compound & space group & case & theory & remark & calculated smallest direct gap [eV] & measured \\
\hline
ordered Mg$_{0.75}$Zn$_{0.25}$O & Cmmm, No. 65 & - & HSE06@PBE & - & 5.354 & - \\
GaAl$_7$As$_4$Sb$_4$ & Cm, No. 8 & +1.5% isotropic strain within the (100) plane & HSE06@PBE & - & 1.024 & - \\
AlB$_4$N$_5$ & Cm, No. 8 & at p = 8 GPa & HSE06@PBE & - & 3.937 & - \\
ordered In$_{0.75}$Ga$_{0.25}$Te & I422, No. 97 & at p = 1 GPa & r2SCAN meta-GGA & doubtful: the gap is so narrow that the bands may be crossed or inverted & 0.267 & - \\
B$_4$N$_3$P & P$\bar{6}$m2, No. 187 & - & HSE06@PBE & - & 0.378 & - \\
indium vanadate & I4$_1$/amd, No. 141 & - & DFT (PBE) & - & 2.286 & - \\
yttrium orthoaluminate & I4/mcm, No. 140 & at p = 2 GPa & DFT (PBE) & - & 3.711 & - \\
Mg$_2$Zn$_2$SeTe$_3$ & Pmm2, No. 25 & +3.6% [001]/[010] shear strain & PBE0@PBE & - & 2.739 & - \\
cubic strontium titanate & Pm$\bar{3}$m, No. 221 & (001) biaxial strain, ε$_∥$ = +3%, ε$_⊥$ = 0 & DFT (PBE) & - & 2.120 & unstrained SrTiO3 (cubic perovskite, Pm-3m): smallest direct gap = 3.75 eV (Γ-Γ) \\
Ba$_2$ZrHfO$_6$ & P4/mmm, No. 123 & - & HSE06@PBE & - & 5.398 & - \\
ordered Hf$_{0.75}$Zr$_{0.25}$O$_2$ & P$\bar{4}$2m, No. 111 & +2% isotropic strain within the (001) plane & DFT (PBE) & - & 4.167 & - \\
PZT 50/50 & Amm2, No. 38 & +2% axial strain along [100] at fixed cross-section & r2SCAN meta-GGA & - & 2.589 & - \\
KF & Fm-3m & at 12 GPa & r2SCAN meta-GGA & - & 8.159 & KF (Fm-3m) at ambient pressure: optical gap = 9.8 eV (lowest absorption peak) \\
GaAl$_2$P$_3$ & P3m1, No. 156 & -1.5% isotropic strain within the (11$\bar{2}$0) plane & GW (G₀W₀@LDA) & - & 2.917 & - \\
ordered Ga$_{0.5}$Al$_{0.5}$N & R3m, No. 160 & - & HSE06@PBE & - & 4.021 & - \\
TiSiC$_2$ & R3m, No. 160 & - & GW (G₀W₀@PBE) & - & 1.915 & - \\
ordered Sc$_{0.5}$In$_{0.5}$N & R$\bar{3}$m, No. 166 & +2% isotropic strain within the (0001) plane & r2SCANh & - & 3.104 & - \\
3R-molybdenum disulfide & R3m, No. 160 & - & DFT-LDA & - & 1.771 & - \\
GaAl$_2$Sb$_2$As & Cm, No. 8 & - & DFT (PBEsol) & - & 0.305 & - \\
zinc-blende cadmium telluride & - & - & GW (G₀W₀@LDA) & - & 1.162 & band gap = 1.44 eV (β, 300 K) \\
Hg$_2$P$_3$Cl & C2/c, No. 15 & under uniaxial strain of +0.8% in the [100] direction & DFT-LDA & - & 1.544 & - \\
silica & C2, No. 5 & - & optB88-vdW & - & 6.322 & SiO2 (P42/mnm): optical gap = 8.75 eV (single crystal, 290 K, optical absorption threshold) \\
alpha-cesium fluorosulfite & - & -3% isotropic strain within the (001) plane & WC & - & 4.612 & - \\
AlBNAs & P$\bar{6}$m2, No. 187 & (0001) biaxial strain, ε$_∥$ = +1%, ε$_⊥$ = 0 & LDA (VWN) & - & 0.870 & - \\
HfSiO4 & P2 & - & DFT (PBE) & - & 4.885 & - \\
In$_2$AlAs$_3$ & Imm2, No. 44 & constrained to the In$_2$GaAs$_3$ lattice & HSE03 & - & 0.978 & - \\
2H delafossite copper indium oxide & - & (0001) biaxial strain, ε$_∥$ = -3.6%, ε$_⊥$ = 0 & PBE0 & - & 3.717 & - \\
Li6ZnCl8 & Fm-3m & - & DFT-LDA & - & 4.119 & - \\
WSSe & P$\bar{6}$m2, No. 187 & - & DFT-LDA & - & 0.980 & WSSe (alloy, P63/mmc): optical gap = 1.77 eV (1 layer, micro-photoluminescence peak) \\
K3AgO2 & Pn-3m & at 4 GPa & WC & doubtful: the gap is so narrow that the bands may be crossed or inverted & 0.211 & - \\
tellurium dibromide & P4$_2$/mnm, No. 136 & - & DFT-LDA & - & 0.611 & - \\
zinc-blende Si$_{0.5}$Ge$_{0.5}$ & - & - & GW (G₀W₀@PBE) & - & 2.455 & - \\